DFT results

r2SCAN+rVV10 run on orthorhombic InSbSe₃(001) surface [Pnma, orthorhombic] finished: electron affinity Eea calculated with a semilocal XC functional = 4.58 eV, semilocal IP = 5.72 eV
r²SCAN run on tetragonal Ag₅V₂O₈ [P-4, tetragonal] finished: density ρ = 5.79 g/cm³, energy relative to the most stable decomposition products = 53 meV/atom, energy of cohesion = 4.36 eV per atom, density of states at the Fermi energy = 0.36 per eV per atom
PET-MAD run on cubic Co₉Se₆S₂(110) surface [Fm-3m, cubic] finished: E_ads(NH₃, molecular) (MLIP energies and geometries) = -1.14 eV
r²SCAN run on alpha-Mg₂V₂O₇ [P2₁/c, monoclinic] finished: V/N = 11.7 Å3/atom [lab value: volume 11.74 Å³/atom (diffraction)]
r2SCAN+rVV10 run on orthorhombic WMoS₄(100) surface [Pmma, orthorhombic], against: TiO2 finished: semilocal IP = 5.40 eV, electron affinity Eea calculated with a semilocal XC functional = 4.44 eV
r²SCAN run on double perovskite Sr₂CaWO₆(011) surface [P2₁/c, monoclinic] (remark: perhaps lowered by a distortion) finished: surface energy γ = 1.21 J/m²
r2SCAN+U run on rhombohedral Mo₂O₃ [R-3c, rhombohedral] finished: shear modulus = 59 GPa, E = 161 GPa
r2SCAN+rVV10 run on orthorhombic Sr₃BSbN₂ [Pnma, orthorhombic] finished: V/N = 26.0 Å3/atom
r²SCAN run on Zr6ZnSb2 [P-62m] finished: V/N = 22.0 Å3/atom
r2SCAN+rVV10 run on cubic Th₂InSb(110) surface [Fm-3m, cubic] finished: surface energy γ = 0.88 J/m²
r²SCAN run on Nb5Rh5GaGe4 [I-4] finished: formation energy per atom = -0.61 eV per atom
r²SCAN run on monoclinic Ir₂B(001) surface [P2₁/m, monoclinic] finished: surface energy γ = 2.50 J/m²
r²SCAN run on Mo2Tc2C3 [P-6m2] finished: V/N = 10.8 Å3/atom
r²SCAN run on orthorhombic perovskite SrRhO₃(100) surface finished: surface energy γ = 1.24 J/m²
r2SCAN+rVV10 run on BeWO4 [I-4] finished: computed band gap Eg = 5.38 eV
r²SCAN run on Ti4WC4 [I4/m] finished: magnetization M = 0.00 μB per atom